First-principles data

- NbW (Cmmm, orthorhombic): HSE06 density of states within about 0.2 eV of the Fermi energy 0.617 states/eV per atom, avg. Fermi velocity vF 7.586 10⁵ m/s
- Y2PdCd (P4/mmm): PET-OMAD-S (machine-learned potential) lowest ω_opt(Γ) (< 0 if imaginary) 87.98 cm-1
- Pb3SnTe4 (Cmmm): PBEsol (remark: without LO-TO splitting) highest Γ-point phonon frequency 110 cm-1; vs observed: Sn0.25Pb0.75Te (alloy, Fm-3m): highest zone-centre phonon = 35.7 cm⁻¹ (film, 300 K, infrared reflectivity)
- AlGeO3 (P-31m, trigonal), at 10 GPa: HSE06 calculated lowest direct band-gap energy E_dir 5.761 eV
- Mg2ZrZn6 (P6/mmm, hexagonal): vdW-DF density of states within about 0.2 eV of the Fermi energy 0.459 states/eV per atom
- ordered In0.6Ga0.4P0.4Sb0.6 (R3m, rhombohedral): PET-OMAD-S (machine-learned potential) V/N 28.4 Å^3/atom
- CuIn2AsS2 (I-4m2, tetragonal): PET-OMAD-S (machine-learned potential) (remark: without LO-TO splitting) highest Γ-point phonon frequency 298 cm-1
- ilmenite-type ZnSnO3: HISS (remark: without LO-TO splitting) highest Γ-point phonon frequency 681 cm-1